With DFT-PBEsol, we obtain for ordered Zn0.25Hg0.75Te (R3m, No. 160) a mean atomic volume of 32.8 A^3/atom.
Experiment gives unstrained Na2PdC2 (P-3m1) a smallest direct gap of 2.09 eV (powder, diffuse reflectance). With DFT-HSE06, we obtain for Na2PdC2 (P-3m1, No. 164) (-3.6% [0001] uniaxial strain) a calculated band gap E_g of 1.41 eV.
Calculations on MnFe2Co3 (P4/mmm, No. 123) with vdW-DF-C09 yield a total magnetic moment per atom of 2.23 Bohr magnetons per atom.
With DFT-PBEsol, we obtain for Fe2Pd4CuPt (Cmmm, No. 65) (under 12 GPa) (remark: without LO-TO splitting) a top zone-centre optical mode of 281 1/cm.
Calculations on FeSb2 (I4/mcm, No. 140) with DFT-HSE06 yield a N(E) within ~0.2 eV of E_F of 0.320 states/eV per atom, a spin polarization P close to the Fermi level of 33.42 % and a highest spin magnetic moment among all atomic sites of 3.219 μB.
Calculations on Ta2WVC4 (Amm2, No. 38) with DFT-PBEsol yield a mean atomic volume of 10.5 A^3/atom.
Calculations on ordered SrBr0.75Cl0.25I (P1, No. 1) with rVV10 yield a CBM effective mass of 0.31 m_0.
With PET-OMAD-S (machine-learned potential), we obtain for ZrSiP2 (Pm, No. 6) a mean atomic volume of 16.4 A^3/atom.
With DFT-r2SCAN, we obtain for Ti3MoIr2 (Cmmm, No. 65) ((001) plane strained biaxially by +1%) a N(E) within ~0.2 eV of E_F of 0.330 states/eV per atom, an energy difference ΔE with respect to the unstrained lattice of 3.438 meV per atom and a half-trace of the in-plane stress tensor (compression negative) of 3.946 GPa.
Calculations on ordered Sn0.5Ge0.5 (Pmma, No. 51) with DFT-PBEsol yield a N(E) within ~0.2 eV of E_F of 0.099 states/eV per atom.
Calculations on LaCuZnGa2 (I-4m2, No. 119) with vdW-DF3-opt1 yield a formation energy per atom of -0.50 eV/atom.
With DFT-r2SCAN, we obtain for HfTa2W3C6 (P4mm, No. 99) a N(E) within ~0.4 eV of E_F of 0.378 states/eV per atom.
Calculations on TiNi2Al (P4/mmm, No. 123) with DFT-HSE06 (remark: doubtful: it includes the strain energy of another functional's geometry) yield a formation energy per atom of -0.52 eV/atom.
Calculations on ordered Ge0.5Si2Sn0.5C2 (P3m1, No. 156) with r2SCAN-L yield a formation energy per atom of 0.24 eV/atom.
With DFT-HSE06, we obtain for Al3B2As5 (R3m, No. 160) ((10-10) plane strained biaxially by +2.4%) a lowest zone-centre optic mode frequency (negative when imaginary) of 57.60 1/cm.
Experimentally, MnS2 (pyrite, Pa-3) has an ordered moment of 5 μB (for Mn). Calculations on MnS2 (R-3m, No. 166) with rVV10 yield a N(E) within ~0.2 eV of E_F of 0.261 states/eV per atom, a mean Fermi speed of 1.932 10⁵ m/s, a spin polarization P close to the Fermi level of -18.40 % and a highest spin magnetic moment among all atomic sites of 2.835 μB.
Calculations on AgCuZnSiSe4 (I-4) with DFT (LDA) yield a calculated band gap E_g of 0.57 eV.
Calculations on CuIr3 (Cmmm, No. 65) (-2.4% [100] uniaxial strain) with DFT-HSE06 (remark: without LO-TO splitting) yield a top zone-centre optical mode of 245 1/cm.
With DFT-HSE06, we obtain for MnPt8 (I4/mmm) (+6.75% shear strain between [100] and [001]) (remark: doubtful) an energy difference ΔE with respect to the unstrained lattice of 26.69 meV per atom and a σ_shear of 8.291 GPa.
Calculations on In6P4AsSb (P3m1, No. 156) with DFT-r2SCAN (remark: without LO-TO splitting) yield a top zone-centre optical mode of 325 1/cm.
With DFT-r2SCAN, we obtain for Ti3GaC (Cmcm, No. 63) (-2.4% strain along the [001] axis, no transverse cell relaxation) a calculated band gap E_g of 0.00 eV.
Calculations on TiNb2Ru (F-43m, No. 216) (under 9 GPa) with N12 (remark: without LO-TO splitting) yield a top zone-centre optical mode of 276 1/cm.
Calculations on LaYCu2In6 (Amm2, No. 38) with DFT-HSE06 yield a formation energy per atom of -0.41 eV/atom.
Calculations on Ir2Pd3 (C2/m, No. 12) with HSEsol yield a N(E) within ~0.4 eV of E_F of 0.856 states/eV per atom.
Calculations on Hf2TiS4Se2 (P3m1) with rVV10 (remark: doubtful: the k-mesh, or the interpolation on it, may be too coarse) yield a lowest zone-centre optic mode frequency (negative when imaginary) of -90.65 1/cm.
With r2SCAN+D3(BJ), we obtain for Lu2Si2Se7 (C2/m, No. 12) a CBM effective mass of 0.31 m_0.
Calculations on ordered CaGeTe0.5Se1.5 (Pm, No. 6) with PET-MAD-S 1.6 (machine-learned potential) yield a maximum zone-centre phonon frequency ω_max of the modelled cell of 225.5 1/cm and a mixing energy relative to CaGeTe2 and CaGeSe2 in the R-3m structure of 13.63 meV per atom.
With DFT-PBEsol, we obtain for CsGeSb (P3m1, No. 156) an elastic stiffness constant C44 of 19.33 GPa, an isotropic Poisson ratio (VRH) of 0.268, a longitudinal wave speed c_L in a polycrystal of 3.056 km s⁻¹, an aggregate shear-wave velocity V_S of 1.720 km s⁻¹ and an elastic-constant Debye temperature T_D of 174.3 K.
Calculations on V3Rh (Pm-3n) with DFT-PBEsol (remark: doubtful: the average over energy may be far from the value at the Fermi level itself, and can even change the other way) yield a N(E) within ~0.2 eV of E_F of 0.770 states/eV per atom.
Calculations on Zr4GaGeC2 (P-6m2, No. 187) with MS-B86bl yield a mean atomic volume of 16.8 A^3/atom.
With SevenNet-l3i5 (machine-learned potential), we obtain for Ti5In (P-62m) (-0.5% biaxial strain in the (0001) plane) an energy difference ΔE with respect to the unstrained lattice of 0.305 meV per atom and a half-trace of the in-plane stress tensor (compression negative) of -0.521 GPa.
With DFT-HSE06, we obtain for Ca7MgSi4 (P-43m, No. 215) a formation energy per atom of -0.42 eV/atom.